compound	space group	case	method	remark	result	observed
ZrSiC2	R3m	-	GGA-PBE	-	ρ 4.426 g/cc; mean nearest-neighbor separation 1.982 Å; unit cell dimension a 3.313 Å; average nearest-neighbor distance at the 4-coordinate Zr site 2.158 Å	-
AgAuPd2In8	P422	-	GGA-PBEsol	-	ρ 9.575 g/cc; mean nearest-neighbor separation 2.849 Å; unit cell dimension a 6.664 Å; c lattice constant 5.608 Å; average nearest-neighbor distance at the 10-coordinate Pd site 2.863 Å	-
zinc-blende GaSb	-	-	GGA-PBE	-	ρ 5.300 g/cc; mean nearest-neighbor separation 2.691 Å; unit cell dimension a 6.214 Å; average nearest-neighbor distance at the 4-coordinate Ga site 2.691 Å	density = 5.619 g/cm³ (sphalerite), a = 6.095 Å (zincblende)
TaPtSe4	P2/m	-	PBE+D3(BJ)	-	ρ 8.813 g/cc; mean nearest-neighbor separation 2.556 Å; unit cell dimension a 5.742 Å; length of lattice vector b 3.628 Å; c lattice constant 6.258 Å; interaxial angle β in the conventional cell 90.48 °	-
MgS	F-43m	-	GGA-PBEsol	-	ρ 2.076 g/cc; mean nearest-neighbor separation 2.446 Å; unit cell dimension a 5.649 Å; closest interatomic contact involving magnesium 2.446 Å	a = 5.62 Å (zincblende); MgS (Fm-3m): density = 2.66 g/cm³ (calculated from X-ray cell)
Co4B3	C2/c	-	LDA	-	ρ 8.109 g/cc; mean nearest-neighbor separation 1.930 Å; unit cell dimension a 6.194 Å; length of lattice vector b 4.811 Å; c lattice constant 7.503 Å; interaxial angle β in the conventional cell 100.7 °	-
LiAlS2	R-3m	-	LDA	-	ρ 2.676 g/cc; mean nearest-neighbor separation 2.441 Å; unit cell dimension a 3.446 Å; c lattice constant 17.75 Å; average nearest-neighbor distance at the 6-coordinate S site 2.482 Å	-
InAlAs2	P3m1	-	GGA-PBE	-	ρ 4.584 g/cc; mean nearest-neighbor separation 2.532 Å; unit cell dimension a 4.199 Å; c lattice constant 6.920 Å; average nearest-neighbor distance at the 4-coordinate In site 2.637 Å	-
TaVC	P3m1	-	GGA-PBEsol	-	ρ 11.11 g/cc; mean nearest-neighbor separation 2.077 Å; unit cell dimension a 2.994 Å; c lattice constant 4.698 Å; average nearest-neighbor distance at the 3-coordinate V site 2.034 Å	-
InHgO	P4/mmm	-	GGA-PBEsol	-	ρ 9.714 g/cc; mean nearest-neighbor separation 2.420 Å; unit cell dimension a 3.412 Å; c lattice constant 4.865 Å; average nearest-neighbor distance at the 4-coordinate Hg site 2.413 Å	-
ScInGe2Al2O8	Pm	under 3 GPa	GGA-PBE	-	ρ 4.897 g/cc; mean nearest-neighbor separation 1.976 Å; average nearest-neighbor distance at the 4-coordinate Ge site 2.296 Å	-
KLiMoN2	P-4m2	-	GGA-PBE	-	ρ 3.389 g/cc; mean nearest-neighbor separation 2.157 Å; unit cell dimension a 3.770 Å; c lattice constant 5.859 Å; average nearest-neighbor distance at the 4-coordinate Mo site 1.964 Å	-
spinel MgSc2S4	-	under biaxial strain of -3% in the (001) plane	GGA-PBEsol	-	ρ 2.781 g/cc; mean nearest-neighbor separation 2.454 Å; shortest Mg–neighbor distance in the first coordination shell 2.420 Å; distance from Mg to its farthest first-shell neighbor 2.420 Å; ε⊥ (normal to the (001) plane) 3.821 %	-
Fe2CoMn	Imm2	-	GGA-PBE	doubtful	ρ 9.081 g/cc; mean nearest-neighbor separation 2.415 Å; unit cell dimension a 2.461 Å; length of lattice vector b 7.821 Å; c lattice constant 4.286 Å; average nearest-neighbor distance at the 12-coordinate Mn site 2.443 Å	-
In2GaSbN4	P3m1	-	GGA-PBEsol	-	ρ 6.551 g/cc; mean nearest-neighbor separation 2.094 Å; unit cell dimension a 3.445 Å; c lattice constant 11.77 Å; average nearest-neighbor distance at the 4-coordinate Sb site 2.286 Å	-
cubic InAs	F-43m	under biaxial strain of +1.5% in the (110) plane	GGA-PBE	-	ρ 5.251 g/cc; mean nearest-neighbor separation 2.683 Å; shortest As–neighbor distance in the first coordination shell 2.683 Å; distance from As to its farthest first-shell neighbor 2.700 Å; ε⊥ (normal to the (110) plane) -0.977 %	unstrained InAs (zincblende, F-43m): density = 5.67 g/cm³ (300 K)
fluorite-type SnO2	Fm-3m	-	GGA-PBEsol	-	ρ 7.613 g/cc; mean nearest-neighbor separation 2.202 Å; unit cell dimension a 5.085 Å; average nearest-neighbor distance at the 8-coordinate Sn site 2.202 Å	SnO2 (cassiterite, P42/mnm): density = 7 g/cm³ (synthetic)
ReBC	P63mc	-	GGA-PBE	-	ρ 13.27 g/cc; mean nearest-neighbor separation 1.880 Å; unit cell dimension a 2.816 Å; c lattice constant 7.619 Å; average nearest-neighbor distance at the 14-coordinate Re site 2.502 Å	-
La2ScRuO6	Fm-3m	-	GGA-PBEsol	-	ρ 6.918 g/cc; mean nearest-neighbor separation 2.134 Å; unit cell dimension a 7.932 Å; average nearest-neighbor distance at the 6-coordinate Ru site 1.961 Å	-
VSi2	I4/mmm	-	GGA-PBEsol	-	ρ 4.735 g/cc; mean nearest-neighbor separation 2.543 Å; unit cell dimension a 3.113 Å; c lattice constant 7.752 Å; average nearest-neighbor distance at the 10-coordinate V site 2.555 Å	VSi2 (CrSi2 type, P6222): density = 4.71 g/cm³ (X-ray)
MgZnTe2	Cm	-	GGA-PBEsol	-	ρ 4.673 g/cc; mean nearest-neighbor separation 2.673 Å; unit cell dimension a 16.32 Å; length of lattice vector b 4.403 Å; c lattice constant 7.689 Å; interaxial angle β in the conventional cell 117.5 °	-
YbTe	Fm-3m	-	GGA-PBE	-	ρ 7.802 g/cc	-
MoH	P42/mmc	-	GGA-PBEsol	-	ρ 8.700 g/cc; mean nearest-neighbor separation 1.819 Å; unit cell dimension a 2.935 Å; c lattice constant 4.296 Å; average nearest-neighbor distance at the 4-coordinate Mo site 1.819 Å	-
trigonal Te	-	-	PBE+D3(BJ)	-	ρ 6.593 g/cc; mean nearest-neighbor separation 2.913 Å; unit cell dimension a 4.320 Å; c lattice constant 5.965 Å; closest interatomic contact involving tellurium 2.913 Å	density = 6.2 g/cm³ (trigonal, 298 K), a = 4.45, c = 5.95 Å (hexagonal, helical chains, 295 K)
beta-brass (CuZn)	Pm-3m	-	GGA-PBEsol	-	ρ 8.755 g/cc; mean nearest-neighbor separation 2.514 Å; unit cell dimension a 2.902 Å; average nearest-neighbor distance at the 8-coordinate Cu site 2.514 Å	density = 8.32 g/cm³ (zhanghengite, calculated from X-ray cell), a = 2.94 Å (β-brass, CsCl type, 298 K)
Hg8S7Se	P3m1	-	GGA-PBEsol	-	ρ 7.631 g/cc; mean nearest-neighbor separation 2.555 Å; unit cell dimension a 4.185 Å; c lattice constant 27.37 Å; average nearest-neighbor distance at the 4-coordinate Hg site 2.565 Å	-
HfZrSi2O8	I-4m2	-	GGA-PBEsol	-	ρ 5.811 g/cc; mean nearest-neighbor separation 1.713 Å; unit cell dimension a 6.590 Å; c lattice constant 5.973 Å; average nearest-neighbor distance at the 8-coordinate Zr site 2.194 Å	-
MoSiC2	P3m1	-	r²SCAN	-	ρ 5.347 g/cc; mean nearest-neighbor separation 1.919 Å; unit cell dimension a 3.108 Å; c lattice constant 10.99 Å; average nearest-neighbor distance at the 4-coordinate Mo site 2.037 Å	-
NaCl-type SnS	-	-	r²SCAN	-	ρ 5.106 g/cc; mean nearest-neighbor separation 2.905 Å; unit cell dimension a 5.810 Å; average nearest-neighbor distance at the 6-coordinate Sn site 2.905 Å	a = 5.8 Å (diffraction); SnS (orthorhombic, Pnma): density = 5.22 g/cm³ (298 K)
AlB3P4	C2/m	-	PBE+D3(BJ)	-	ρ 2.429 g/cc; mean nearest-neighbor separation 1.913 Å; unit cell dimension a 27.80 Å; length of lattice vector b 3.173 Å; c lattice constant 5.682 Å; interaxial angle β in the conventional cell 90.03 °	-
Y2AlInN4	I-4m2	-	GGA-PBE	-	ρ 5.983 g/cc; mean nearest-neighbor separation 2.173 Å; unit cell dimension a 4.816 Å; c lattice constant 8.988 Å; average nearest-neighbor distance at the 6-coordinate Al site 2.277 Å	-
Ca2AlNbO6	P4/mmm	-	GGA-PBE	-	ρ 4.164 g/cc; mean nearest-neighbor separation 2.053 Å; unit cell dimension a 3.901 Å; c lattice constant 7.756 Å; average nearest-neighbor distance at the 12-coordinate Ca site 2.766 Å	-